Cu2SiSe2S [Cmc21] / r²SCAN / lattice thermal conductivity κ_a at 300 K from r2SCAN BTE calculations: 3.99 W/(m·K) / b-axis lattice thermal conductivity at 300 K from the Boltzmann transport equation with r2SCAN: 3.99 W/(m·K) / κ_L,c(300 K) from DFT (r2SCAN) + phonon BTE: 4.71 W/(m·K) / cutoff MFP giving half of the total lattice thermal conductivity at 300 K by the BTE with the r2SCAN meta-GGA: 198.4 nm / average lattice thermal conductivity κ_L at 300 K without isotope scattering (Boltzmann transport equation, r2SCAN): 4.27 W/(m·K) / r2SCAN BTE 4ph share of heat-carrying phonon scattering at T = 300 K: 13.1 %
chalcopyrite ZnSiAs2 / r²SCAN / lattice thermal conductivity κ_a at 300 K from r2SCAN BTE calculations: 22.56 W/(m·K) / b-axis lattice thermal conductivity at 300 K from the Boltzmann transport equation with r2SCAN: 22.56 W/(m·K) / κ_L,c(300 K) from DFT (r2SCAN) + phonon BTE: 20.90 W/(m·K) / cutoff MFP giving half of the total lattice thermal conductivity at 300 K by the BTE with the r2SCAN meta-GGA: 255.8 nm / average lattice thermal conductivity κ_L at 300 K without isotope scattering (Boltzmann transport equation, r2SCAN): 22.89 W/(m·K) / r2SCAN BTE 4ph share of heat-carrying phonon scattering at T = 300 K: 10.0 % [measured: thermal conductivity 14 W/(m K) (298 K), thermal conductivity 14 W/(m K) (300 K)]
huntite-type PrAl3(BO3)4 / r²SCAN / lattice thermal conductivity κ_a at 300 K from r2SCAN BTE calculations: 10.69 W/(m·K) / b-axis lattice thermal conductivity at 300 K from the Boltzmann transport equation with r2SCAN: 10.69 W/(m·K) / κ_L,c(300 K) from DFT (r2SCAN) + phonon BTE: 10.12 W/(m·K) / cutoff MFP giving half of the total lattice thermal conductivity at 300 K by the BTE with the r2SCAN meta-GGA: 24.8 nm / average lattice thermal conductivity κ_L at 300 K without isotope scattering (Boltzmann transport equation, r2SCAN): 10.55 W/(m·K) / r2SCAN BTE 4ph share of heat-carrying phonon scattering at T = 300 K: 7.3 %
huntite-type YGa3(BO3)4 [R32] / r²SCAN / lattice thermal conductivity κ_a at 300 K from r2SCAN BTE calculations: 4.62 W/(m·K) / b-axis lattice thermal conductivity at 300 K from the Boltzmann transport equation with r2SCAN: 4.62 W/(m·K) / κ_L,c(300 K) from DFT (r2SCAN) + phonon BTE: 6.07 W/(m·K) / cutoff MFP giving half of the total lattice thermal conductivity at 300 K by the BTE with the r2SCAN meta-GGA: 10.4 nm / average lattice thermal conductivity κ_L at 300 K without isotope scattering (Boltzmann transport equation, r2SCAN): 5.16 W/(m·K) / r2SCAN BTE 4ph share of heat-carrying phonon scattering at T = 300 K: 14.8 %
tetragonal Ag2BeSiS4 [I-4] / r²SCAN / lattice thermal conductivity κ_a at 300 K from r2SCAN BTE calculations: 1.50 W/(m·K) / b-axis lattice thermal conductivity at 300 K from the Boltzmann transport equation with r2SCAN: 1.50 W/(m·K) / κ_L,c(300 K) from DFT (r2SCAN) + phonon BTE: 1.21 W/(m·K) / cutoff MFP giving half of the total lattice thermal conductivity at 300 K by the BTE with the r2SCAN meta-GGA: 8.5 nm / average lattice thermal conductivity κ_L at 300 K without isotope scattering (Boltzmann transport equation, r2SCAN): 1.41 W/(m·K) / r2SCAN BTE 4ph share of heat-carrying phonon scattering at T = 300 K: 29.3 %
anatase TiO2 / r²SCAN / lattice thermal conductivity κ_a at 300 K from r2SCAN BTE calculations: 11.93 W/(m·K) / b-axis lattice thermal conductivity at 300 K from the Boltzmann transport equation with r2SCAN: 11.93 W/(m·K) / κ_L,c(300 K) from DFT (r2SCAN) + phonon BTE: 5.79 W/(m·K) / cutoff MFP giving half of the total lattice thermal conductivity at 300 K by the BTE with the r2SCAN meta-GGA: 22.9 nm / average lattice thermal conductivity κ_L at 300 K without isotope scattering (Boltzmann transport equation, r2SCAN): 9.91 W/(m·K) / r2SCAN BTE 4ph share of heat-carrying phonon scattering at T = 300 K: 12.5 % [measured: TiO2 (I41/amd): thermal conductivity 13.9 W/(m K) (film, 345 nm, in the basal plane, 295 K, beam-offset time-domain thermoreflectance), thermal conductivity 4.3 W/(m K) (film, 345 nm, along c, 295 K, time-domain thermoreflectance)]
CaCd2ZnSe4 [I-4] / r2SCAN+rVV10 / lattice thermal conductivity κ_a at 300 K from r2SCAN BTE calculations: 2.11 W/(m·K) / b-axis lattice thermal conductivity at 300 K from the Boltzmann transport equation with r2SCAN: 2.11 W/(m·K) / κ_L,c(300 K) from DFT (r2SCAN) + phonon BTE: 1.63 W/(m·K) / cutoff MFP giving half of the total lattice thermal conductivity at 300 K by the BTE with the r2SCAN meta-GGA: 28.0 nm / average lattice thermal conductivity κ_L at 300 K without isotope scattering (Boltzmann transport equation, r2SCAN): 1.96 W/(m·K) / r2SCAN BTE 4ph share of heat-carrying phonon scattering at T = 300 K: 17.3 %
orthorhombic La2ZrS5 [Pnma] / r²SCAN / lattice thermal conductivity κ_a at 300 K from r2SCAN BTE calculations: 1.70 W/(m·K) / b-axis lattice thermal conductivity at 300 K from the Boltzmann transport equation with r2SCAN: 2.68 W/(m·K) / κ_L,c(300 K) from DFT (r2SCAN) + phonon BTE: 2.24 W/(m·K) / cutoff MFP giving half of the total lattice thermal conductivity at 300 K by the BTE with the r2SCAN meta-GGA: 32.7 nm / average lattice thermal conductivity κ_L at 300 K without isotope scattering (Boltzmann transport equation, r2SCAN): 2.23 W/(m·K) / r2SCAN BTE 4ph share of heat-carrying phonon scattering at T = 300 K: 8.4 %
monoclinic Mg2HgTe3 [Cc] / r2SCAN+rVV10 / lattice thermal conductivity κ_a at 300 K from r2SCAN BTE calculations: 1.25 W/(m·K) / b-axis lattice thermal conductivity at 300 K from the Boltzmann transport equation with r2SCAN: 1.05 W/(m·K) / κ_L,c(300 K) from DFT (r2SCAN) + phonon BTE: 1.27 W/(m·K) / cutoff MFP giving half of the total lattice thermal conductivity at 300 K by the BTE with the r2SCAN meta-GGA: 77.5 nm / average lattice thermal conductivity κ_L at 300 K without isotope scattering (Boltzmann transport equation, r2SCAN): 1.20 W/(m·K) / r2SCAN BTE 4ph share of heat-carrying phonon scattering at T = 300 K: 25.0 %
Cd4Se3S [Pmn21] / r2SCAN+rVV10 / lattice thermal conductivity κ_a at 300 K from r2SCAN BTE calculations: 4.49 W/(m·K) / b-axis lattice thermal conductivity at 300 K from the Boltzmann transport equation with r2SCAN: 4.46 W/(m·K) / κ_L,c(300 K) from DFT (r2SCAN) + phonon BTE: 4.90 W/(m·K) / cutoff MFP giving half of the total lattice thermal conductivity at 300 K by the BTE with the r2SCAN meta-GGA: 153.0 nm / average lattice thermal conductivity κ_L at 300 K without isotope scattering (Boltzmann transport equation, r2SCAN): 4.68 W/(m·K) / r2SCAN BTE 4ph share of heat-carrying phonon scattering at T = 300 K: 40.0 %
orthorhombic Ac3InS6 [Cmc21] / r2SCAN+rVV10 / lattice thermal conductivity κ_a at 300 K from r2SCAN BTE calculations: 3.17 W/(m·K) / b-axis lattice thermal conductivity at 300 K from the Boltzmann transport equation with r2SCAN: 2.85 W/(m·K) / κ_L,c(300 K) from DFT (r2SCAN) + phonon BTE: 4.19 W/(m·K) / cutoff MFP giving half of the total lattice thermal conductivity at 300 K by the BTE with the r2SCAN meta-GGA: 95.5 nm / average lattice thermal conductivity κ_L at 300 K without isotope scattering (Boltzmann transport equation, r2SCAN): 3.41 W/(m·K) / r2SCAN BTE 4ph share of heat-carrying phonon scattering at T = 300 K: 5.4 %
chalcopyrite CuGaTe2 [I-42d] / r2SCAN+rVV10 / lattice thermal conductivity κ_a at 300 K from r2SCAN BTE calculations: 13.12 W/(m·K) / b-axis lattice thermal conductivity at 300 K from the Boltzmann transport equation with r2SCAN: 13.12 W/(m·K) / κ_L,c(300 K) from DFT (r2SCAN) + phonon BTE: 13.14 W/(m·K) / cutoff MFP giving half of the total lattice thermal conductivity at 300 K by the BTE with the r2SCAN meta-GGA: 194.8 nm / average lattice thermal conductivity κ_L at 300 K without isotope scattering (Boltzmann transport equation, r2SCAN): 13.39 W/(m·K) / r2SCAN BTE 4ph share of heat-carrying phonon scattering at T = 300 K: 16.0 % [measured: thermal conductivity 6.7 W/(m K) (300 K, less the electrons' part, lattice part), thermal conductivity 8 W/(m K) (polycrystal, 295 K, laser flash with Dulong-Petit heat capacity)]
orthorhombic ZnAlON [Pmc21] / r²SCAN / lattice thermal conductivity κ_a at 300 K from r2SCAN BTE calculations: 28.95 W/(m·K) / b-axis lattice thermal conductivity at 300 K from the Boltzmann transport equation with r2SCAN: 22.30 W/(m·K) / κ_L,c(300 K) from DFT (r2SCAN) + phonon BTE: 26.29 W/(m·K) / cutoff MFP giving half of the total lattice thermal conductivity at 300 K by the BTE with the r2SCAN meta-GGA: 182.6 nm / average lattice thermal conductivity κ_L at 300 K without isotope scattering (Boltzmann transport equation, r2SCAN): 26.82 W/(m·K) / r2SCAN BTE 4ph share of heat-carrying phonon scattering at T = 300 K: 8.3 %
tetragonal Cu3In3SiSe8 [P-4] / r²SCAN / lattice thermal conductivity κ_a at 300 K from r2SCAN BTE calculations: 4.09 W/(m·K) / b-axis lattice thermal conductivity at 300 K from the Boltzmann transport equation with r2SCAN: 4.09 W/(m·K) / κ_L,c(300 K) from DFT (r2SCAN) + phonon BTE: 4.31 W/(m·K) / cutoff MFP giving half of the total lattice thermal conductivity at 300 K by the BTE with the r2SCAN meta-GGA: 160.9 nm / average lattice thermal conductivity κ_L at 300 K without isotope scattering (Boltzmann transport equation, r2SCAN): 4.18 W/(m·K) / r2SCAN BTE 4ph share of heat-carrying phonon scattering at T = 300 K: 12.3 %
3R-CuInO2 / r²SCAN / lattice thermal conductivity κ_a at 300 K from r2SCAN BTE calculations: 26.68 W/(m·K) / b-axis lattice thermal conductivity at 300 K from the Boltzmann transport equation with r2SCAN: 26.68 W/(m·K) / κ_L,c(300 K) from DFT (r2SCAN) + phonon BTE: 37.55 W/(m·K) / cutoff MFP giving half of the total lattice thermal conductivity at 300 K by the BTE with the r2SCAN meta-GGA: 150.1 nm / average lattice thermal conductivity κ_L at 300 K without isotope scattering (Boltzmann transport equation, r2SCAN): 31.08 W/(m·K) / r2SCAN BTE 4ph share of heat-carrying phonon scattering at T = 300 K: 9.1 %
zinc-blende AlN / r²SCAN / lattice thermal conductivity κ_a at 300 K from r2SCAN BTE calculations: 312.83 W/(m·K) / b-axis lattice thermal conductivity at 300 K from the Boltzmann transport equation with r2SCAN: 312.83 W/(m·K) / κ_L,c(300 K) from DFT (r2SCAN) + phonon BTE: 312.83 W/(m·K) / cutoff MFP giving half of the total lattice thermal conductivity at 300 K by the BTE with the r2SCAN meta-GGA: 169.9 nm / average lattice thermal conductivity κ_L at 300 K without isotope scattering (Boltzmann transport equation, r2SCAN): 313.16 W/(m·K) / r2SCAN BTE 4ph share of heat-carrying phonon scattering at T = 300 K: 2.0 % [measured: AlN (phase not stated): thermal conductivity 181 W/(m K) (ceramic, sintered with 8% YF3, yttrium aluminate second phase); AlN (wurtzite, P63mc): thermal conductivity 2.5 W/(cm K) (single crystal, 300 K)]
orthorhombic LuAlO3 [Pnma] / r²SCAN / lattice thermal conductivity κ_a at 300 K from r2SCAN BTE calculations: 10.33 W/(m·K) / b-axis lattice thermal conductivity at 300 K from the Boltzmann transport equation with r2SCAN: 11.50 W/(m·K) / κ_L,c(300 K) from DFT (r2SCAN) + phonon BTE: 11.42 W/(m·K) / cutoff MFP giving half of the total lattice thermal conductivity at 300 K by the BTE with the r2SCAN meta-GGA: 85.2 nm / average lattice thermal conductivity κ_L at 300 K without isotope scattering (Boltzmann transport equation, r2SCAN): 11.12 W/(m·K) / r2SCAN BTE 4ph share of heat-carrying phonon scattering at T = 300 K: 5.9 % [measured: thermal conductivity 11 W/(m K) (perovskite, single crystal, undoped, approximate literature average)]
tetragonal Cd5OS4 [I-4m2] / r2SCAN+rVV10 / lattice thermal conductivity κ_a at 300 K from r2SCAN BTE calculations: 5.24 W/(m·K) / b-axis lattice thermal conductivity at 300 K from the Boltzmann transport equation with r2SCAN: 5.24 W/(m·K) / κ_L,c(300 K) from DFT (r2SCAN) + phonon BTE: 3.14 W/(m·K) / cutoff MFP giving half of the total lattice thermal conductivity at 300 K by the BTE with the r2SCAN meta-GGA: 44.9 nm / average lattice thermal conductivity κ_L at 300 K without isotope scattering (Boltzmann transport equation, r2SCAN): 4.64 W/(m·K) / r2SCAN BTE 4ph share of heat-carrying phonon scattering at T = 300 K: 30.4 %
Mg2HgSeS2 [Cmc21] / r2SCAN+rVV10 / lattice thermal conductivity κ_a at 300 K from r2SCAN BTE calculations: 1.24 W/(m·K) / b-axis lattice thermal conductivity at 300 K from the Boltzmann transport equation with r2SCAN: 1.94 W/(m·K) / κ_L,c(300 K) from DFT (r2SCAN) + phonon BTE: 2.38 W/(m·K) / cutoff MFP giving half of the total lattice thermal conductivity at 300 K by the BTE with the r2SCAN meta-GGA: 10.8 nm / average lattice thermal conductivity κ_L at 300 K without isotope scattering (Boltzmann transport equation, r2SCAN): 1.89 W/(m·K) / r2SCAN BTE 4ph share of heat-carrying phonon scattering at T = 300 K: 26.2 %
Ca2BiO2(AsO4) [Cmc21] / r2SCAN+rVV10 / lattice thermal conductivity κ_a at 300 K from r2SCAN BTE calculations: 2.03 W/(m·K) / b-axis lattice thermal conductivity at 300 K from the Boltzmann transport equation with r2SCAN: 1.31 W/(m·K) / κ_L,c(300 K) from DFT (r2SCAN) + phonon BTE: 2.87 W/(m·K) / cutoff MFP giving half of the total lattice thermal conductivity at 300 K by the BTE with the r2SCAN meta-GGA: 22.3 nm / average lattice thermal conductivity κ_L at 300 K without isotope scattering (Boltzmann transport equation, r2SCAN): 2.07 W/(m·K) / r2SCAN BTE 4ph share of heat-carrying phonon scattering at T = 300 K: 9.8 %
YAsTe [Pnma] / r2SCAN+rVV10 / lattice thermal conductivity κ_a at 300 K from r2SCAN BTE calculations: 5.33 W/(m·K) / b-axis lattice thermal conductivity at 300 K from the Boltzmann transport equation with r2SCAN: 7.24 W/(m·K) / κ_L,c(300 K) from DFT (r2SCAN) + phonon BTE: 4.22 W/(m·K) / cutoff MFP giving half of the total lattice thermal conductivity at 300 K by the BTE with the r2SCAN meta-GGA: 28.5 nm / average lattice thermal conductivity κ_L at 300 K without isotope scattering (Boltzmann transport equation, r2SCAN): 5.69 W/(m·K) / r2SCAN BTE 4ph share of heat-carrying phonon scattering at T = 300 K: 5.0 %
chalcopyrite AgGaSe2 / r²SCAN / lattice thermal conductivity κ_a at 300 K from r2SCAN BTE calculations: 0.85 W/(m·K) / b-axis lattice thermal conductivity at 300 K from the Boltzmann transport equation with r2SCAN: 0.85 W/(m·K) / κ_L,c(300 K) from DFT (r2SCAN) + phonon BTE: 0.74 W/(m·K) / cutoff MFP giving half of the total lattice thermal conductivity at 300 K by the BTE with the r2SCAN meta-GGA: 8.1 nm / average lattice thermal conductivity κ_L at 300 K without isotope scattering (Boltzmann transport equation, r2SCAN): 0.82 W/(m·K) / r2SCAN BTE 4ph share of heat-carrying phonon scattering at T = 300 K: 34.8 % [measured: thermal conductivity 1.1 W/(m K) (single crystal, in the basal plane), thermal conductivity 1 W/(m K) (single crystal, along c)]
Cd6GeO8 [Fm-3m] / r²SCAN / lattice thermal conductivity κ_a at 300 K from r2SCAN BTE calculations: 4.98 W/(m·K) / b-axis lattice thermal conductivity at 300 K from the Boltzmann transport equation with r2SCAN: 4.98 W/(m·K) / κ_L,c(300 K) from DFT (r2SCAN) + phonon BTE: 4.98 W/(m·K) / cutoff MFP giving half of the total lattice thermal conductivity at 300 K by the BTE with the r2SCAN meta-GGA: 57.2 nm / average lattice thermal conductivity κ_L at 300 K without isotope scattering (Boltzmann transport equation, r2SCAN): 5.05 W/(m·K) / r2SCAN BTE 4ph share of heat-carrying phonon scattering at T = 300 K: 8.6 %
tetragonal ordered Hg0.2Cd0.8S [I-4m2] / r²SCAN / lattice thermal conductivity κ_a at 300 K from r2SCAN BTE calculations: 2.86 W/(m·K) / b-axis lattice thermal conductivity at 300 K from the Boltzmann transport equation with r2SCAN: 2.86 W/(m·K) / κ_L,c(300 K) from DFT (r2SCAN) + phonon BTE: 1.27 W/(m·K) / cutoff MFP giving half of the total lattice thermal conductivity at 300 K by the BTE with the r2SCAN meta-GGA: 15.7 nm / average lattice thermal conductivity κ_L at 300 K without isotope scattering (Boltzmann transport equation, r2SCAN): 2.38 W/(m·K) / r2SCAN BTE 4ph share of heat-carrying phonon scattering at T = 300 K: 31.4 %